[the RPA on formation and cohesion (on PBEsol's orbitals)] cubic LiAlGe (F4̄3m, No. 216): formation energy by the RPA = -0.37 eV per atom, cohesive energy by the RPA = 3.15 eV per atom
[a learned potential] hexagonal KLiSiF₆ (P6₃mc, No. 186): height above the crystal of the lowest other structure that a search finds, as a learned potential, and not DFT, relaxes both = -39 meV per atom
[DFT-PBE] tetragonal Sc₄TiNi₂Si (I4/mcm, No. 140): net moment = 0.00 μB per atom
[r2SCAN0] hexagonal K₃AcBr₆ (P6̄m2, No. 187): computed band gap = 5.68 eV
[r2SCAN+U] trigonal BaCe₂ThO₆ (P3̄m1, No. 164): energy of formation = -3.74 eV per atom
[r2SCAN+rVV10] monoclinic KAuBr₄ (C2/c, No. 15): energy of formation = -0.83 eV per atom [measured: KAuBr4 (P21/c): formation enthalpy -486.1 kJ/mol (isoperibol solution calorimetry)]
[DFT-r2SCAN] rhombohedral KCdMn₂O₈ (R3̄, No. 148): volume = 14.2 Å³ per atom
[r2SCAN+rVV10] Ba2(OH)4·3H2O (Pm): computed band gap = 4.78 eV
[DFT-r2SCAN] LaLuSe2 (Fd-3m): volume = 25.1 Å³ per atom
[DFT-HSE06] monoclinic SiPS₂ (P2/m, No. 10): computed band gap = 2.17 eV
[DFT-r2SCAN] tetragonal RbAlF₄ (I4/mcm, No. 140): computed band gap = 8.19 eV
[G0W0 from r2SCAN] orthorhombic Ca₂PO₃N (Pnma, No. 62): computed excess of the least direct gap over the band gap by G0W0, before the exciton = 0.00 eV